GaAsO<sub>4</sub> (#65) (at the lattice parameters of AlAsO<sub>4</sub>) was studied in ωB97X, where its calculated band gap equals 8.81 eV.
NiB (#63) (shear strain of +1.5% between the [010] and [100] directions) was studied in HSE06 hybrid DFT, where its density of states within about 0.2 eV of the Fermi level equals 0.190 states/eV per atom, its mean Fermi velocity equals 6.689 10⁵ m/s, its energy relative to the unstrained cell equals 0.813 meV/atom and its shear stress equals 2.192 GPa.
Within HSE06 hybrid DFT, W<sub>4</sub>Nb<sub>3</sub> (#166) (at the lattice parameters of Ta<sub>4</sub>Nb<sub>3</sub>) is found to have a calculated band gap of 0.00 eV.
Within r2SCAN+rVV10, Cd3ZnSe2Te2 (Amm2) is found to have a calculated band gap of 0.89 eV.
ordered Hf<sub>0.5</sub>Zr<sub>0.5</sub>O<sub>2</sub> (#31) was studied in HSE06 hybrid DFT, where its calculated smallest direct gap equals 4.669 eV.
V2Mo3 (R-3m) was studied in PET-OMat-S (machine-learned potential), where its shear modulus (Hill average) equals 74.52 GPa, its Young's modulus (Hill average) equals 201.4 GPa, its elastic constant C11 equals 320.5 GPa, its elastic constant C12 equals 171.0 GPa, its elastic constant C13 equals 188.8 GPa and its elastic constant C33 equals 296.4 GPa.
Within HSE06+D3, Sb<sub>2</sub>S<sub>2</sub>Se (#166) (external pressure of 1 GPa) is found to have a change in volume of -3.402 %.
Within DFT-LDA, HfTi<sub>5</sub>N<sub>6</sub> (#187) is found to have a calculated band gap of 0.00 eV.
Within HSE06 hybrid DFT, PtAl4Ga (P4/mmm) is found to have a volume of 17.7 Å³ per atom.
In experiments on Hf3N4 (I-43d), the band gap is 1.8 eV (at an unstated temperature, by x-ray absorption and emission). c-Hf<sub>3</sub>N<sub>4</sub> was studied in LDA+SOC, where its calculated smallest direct gap equals 0.735 eV.
K2ThAu2Te4 (C2/m) was studied in DFT (PBEsol) (remark: doubtful), where its lattice constant a equals 17.84 Å.
InAl<sub>6</sub>Sb<sub>3</sub>As<sub>4</sub> (#12) (external pressure of 2 GPa) was studied in DFT (PBEsol), where its density of states within about 0.4 eV of the Fermi level equals 0.355 states/eV per atom.
Ba<sub>2</sub>CaWO<sub>6</sub> (#87) was studied in DFT (PBEsol), where its bulk modulus equals 123 GPa.
Within DFT (PBEsol), CuHg<sub>2</sub>InSe<sub>4</sub> (#82) (under biaxial strain of -0.5% in the (001) plane) is found to have an energy relative to the unstrained cell of 0.200 meV/atom and a mean in-plane stress, positive in tension of -0.249 GPa.
Within SevenNet-l3i5 (machine-learned potential), CaZnGe (#186) (external pressure of 0.5 GPa) (remark: doubtful: it relaxed to a cell whose proportions differ from the given one's by over 8%) is found to have a volume of 21.9 Å³ per atom.
Within MS-PBEl, ZrTiGe (#139) is found to have a density of states within about 0.2 eV of the Fermi level of 0.954 states/eV per atom.
PbGe<sub>2</sub>Te<sub>3</sub> (#8) (under biaxial strain of -2% in the (001) plane) was studied in DFT-LDA, where its calculated band gap equals 0.38 eV.
Mg<sub>3</sub>Mn<sub>3</sub>Se<sub>4</sub>Te<sub>2</sub> (#156) (under biaxial strain of +1% in the (0001) plane) was studied in DFT-LDA (remark: not the ground state), where its largest spin moment on one atom equals 4.830 μB.
Within DFT (PBEsol), BaRuAsO<sub>6</sub> (#149) (remark: not the ground state) is found to have a net magnetic moment of 0.30 μB per atom.
AgCd<sub>2</sub>GaO<sub>4</sub> (#31) was studied in HSE06 hybrid DFT, where its calculated smallest direct gap equals 1.506 eV.
Na2Pd3Se4 (Fmmm) was studied in r2SCAN meta-GGA (remark: doubtful: the gap is so narrow that the bands may be inverted), where its hole mass (harmonic mean over directions) equals 1.659 m_e.
Within r2SCAN meta-GGA, KMg4As3 (P4/mmm) is found to have a mean electron effective mass of 0.40 electron masses.
Mg4SSe2Te (P-4m2) (+1.6% uniaxial strain along [110]) was studied in DFT (PBEsol), where its lowest optical phonon at the zone centre (negative if imaginary) equals 47.91 cm⁻¹, its mean electronic relative permittivity equals 4.929 and its long-wavelength refractive index (mean over directions) equals 2.220.
Within HSE06 hybrid DFT, K<sub>2</sub>PdSe<sub>2</sub> (#36) (remark: doubtful: it includes the strain energy of another functional's geometry) is found to have a formation energy of -1.04 eV per atom.